Calculations on CuAgF4 in #14 with r²SCAN yield a net magnetic moment μ of 0.00 μB/atom. Calculations on NaLiN2 in P63/mmc with r²SCAN yield a ρ of 2.17 g/cm³, an energy above the lowest-energy combination of other phases of -20 meV atom⁻¹, a cohesive energy (E_coh) of 3.33 eV/atom and an electronic density of states at the Fermi level N(E_F) of 0.26 per eV per atom. With r2SCAN+U, we obtain for FeNa2O3 in #43 a ρ of 3.92 g/cm³. With r2SCAN+rVV10, we obtain for SbPoCl in P63mc a net magnetic moment μ of 0.00 μB/atom. With r2SCAN+rVV10, we obtain for V9O8F2 in #166 a net magnetic moment μ of 0.16 μB/atom. Calculations on SrMnFe4O8 in P-31m with r2SCAN+U yield a volume of 12.8 Å3/atom. With r2SCAN+rVV10, we obtain for Ra3As2S8 in #167 a ρ of 4.30 g/cm³, an energy above the lowest-energy combination of other phases of 39 meV atom⁻¹ and a cohesive energy (E_coh) of 4.01 eV/atom. Calculations on BiLaS3 in #62 with HSE06+D3 yield a calculated band gap of 1.87 eV. Calculations on MnLi3H6 in #148 with r²SCAN yield a net magnetic moment μ of 0.00 μB/atom. Calculations on MgPb2TeO6 in #225 with r2SCANh yield an enthalpy of formation of -1.60 eV/atom. Calculations on AuLiS in #70 with HSE06 with spin-orbit coupling yield a calculated band gap of 1.76 eV. With r2SCAN+rVV10, we obtain for V2O5 in #12 an enthalpy of formation of -2.46 eV/atom. As measured, V2O5 (Pmmn) has a formation enthalpy of -1562 kJ/mol, or -2.313 eV/atom (298 K). Calculations on Pt2Li in #227 with LDA yield a volume of 16.2 Å3/atom. Measurements on it find a volume of 18.29 Å³/atom (diffraction). Calculations on Rb2CrCl4 in P21/c with r2SCAN+rVV10 yield a calculated band gap of 2.00 eV. With r²SCAN, we obtain for half-Heusler LuNiSb in F-43m a B_0 of 106 GPa. Calculations on SnSe in #141 with r²SCAN yield an enthalpy of formation of -0.43 eV/atom. In the lab, SnSe (Pnma) shows a formation enthalpy of -88.7 kJ/mol. Calculations on MnCoSr2O5 in #46 with r2SCAN+U yield a net magnetic moment μ of 0.00 μB/atom. With r²SCAN, we obtain for Sn6Ir7Dy4 in #229 a modulus of rigidity of 90 GPa and an E of 226 GPa. Calculations on artroeite (PbAlO2H2F3) with r2SCAN+rVV10 yield a ρ of 5.58 g/cm³, an energy above the lowest-energy combination of other phases of -14 meV atom⁻¹ and a cohesive energy (E_coh) of 4.67 eV/atom. When it is measured, the density is 5.47 g/cm³ (artroeite, single crystal, X-ray cell). Calculations on CuNiF6 in R-3 with PBE yield a ρ of 4.16 g/cm³, an energy above the lowest-energy combination of other phases of -26 meV atom⁻¹, a cohesive energy (E_coh) of 3.39 eV/atom and an electronic density of states at the Fermi level N(E_F) of 0.43 per eV per atom. With PBE, we obtain for RbPO3 in #4 a net magnetic moment μ of 0.00 μB/atom. Calculations on Ge2SeS in Pmn21 (gap: HSE06, wavelength: 589, thickness: 500) with an independent-particle absorption spectrum (r2SCAN+rVV10, shifted to HSE06's gap) yield a calculated optical absorption edge minus bandgap of 0.45 eV, a spread of the absorption onset energy E_onset between polarisations of 0.42 eV, an abs. coeff. (589 nm) of 3.78 per μm, a maximum theoretical power conversion efficiency (PCE) of a solar absorber layer 500 nm thick of 20.7 %, an optical constant n at 589 nm of 4.13 and a 589 nm birefringence of 0.161. Calculations on WBiNaSO8 in #82 with a learned potential, on a structure that the potential relaxed and DFT didn't yield a volume after relaxation with a machine-learning interatomic potential instead of DFT of 12.14 Å3/atom, a MLFF formation energy E_form of the MLFF-optimised structure without DFT re-optimisation of -1.842 eV/atom and a ML-potential decomposition energy (negative if stable, structure relaxed by the potential and not by DFT) of 56 meV atom⁻¹. With PBE, we obtain for Ir3HfB in #221 a calculated band gap of 0.00 eV. Calculations on AgRbI2 in #63 with r²SCAN yield a ρ of 4.46 g/cm³, an energy above the lowest-energy combination of other phases of 15 meV atom⁻¹ and a cohesive energy (E_coh) of 2.55 eV/atom. Calculations on Mn3O4 in Cmcm with r²SCAN yield a site magnetic moment (max.) of 4.09 Bohr magnetons, a saturation magnetization of 0.00 T, a modulus of the electron spin polarization P(E_F) of 0.0 % and a ferromagnetic stabilization energy relative to the lowest competing magnetic order of -41 meV per magnetic atom. In the lab, Mn3O4 (body-centred tetragonal, I41/amd) shows a saturation magnetisation of 0.274 T (0 K). In the lab, Mn3O4 (hausmannite, I41/amd) shows an ordered moment of 3.64 μB (for Mn, 4.7 K, octahedral B site). Calculations on BiNaSe2 in #166 with r2SCAN+rVV10 yield an enthalpy of formation of -0.86 eV/atom. Calculations on VCrCl4 in #15 with r2SCAN+U yield a volume of 23.2 Å3/atom. Calculations on AgCsF5 in #4 with r²SCAN yield a volume of 18.2 Å3/atom. With r²SCAN, we obtain for SrLiAs in #129 a B_0 of 43 GPa. Calculations on Hf3O2Se2S2 in #164 with r2SCAN+rVV10 yield a net magnetic moment μ of 0.00 μB/atom. With PBE, we obtain for Co4Fe3Mn2B2 in #65 a volume of 10.3 Å3/atom.